| formula | space group | system | method | G0W0 band gap starting from r2SCAN+U [eV] | G0W0/r2SCAN+U lowest spin-allowed direct bandgap [eV] | energy separation between spin-up and spin-down conduction band minima from single-shot GW on r2SCAN+U [eV] | VBM spin splitting from G0W0 with an r2SCAN+U starting point [eV] | experimental value |
|---|---|---|---|---|---|---|---|---|
| spinel manganese ferrite | Fd-3m, cubic | start: r²SCAN+U | G₀W₀@r2SCAN+U | 1.75 | 1.75 | 2.14 | 1.13 | MnFe2O4 (Fd-3m): optical gap 1.5 eV (nanostructure, 6 nm, diffuse reflectance) |